Calculated properties

K2NaAlF6 [Fm-3m] (-1% biaxial strain in the (111) plane) was studied in PET-MAD-S 1.6 (machine-learned potential), where its average volume per atom equals 13 Å³/atom. Measurements on unstrained K2NaAlF6 (Fm-3m) find a volume of 13.36 Å³/atom (diffraction).

Ba₂GaLiO₄ [P4/mmm] was studied in DFT (PBEsol), where its average volume per atom equals 16 Å³/atom.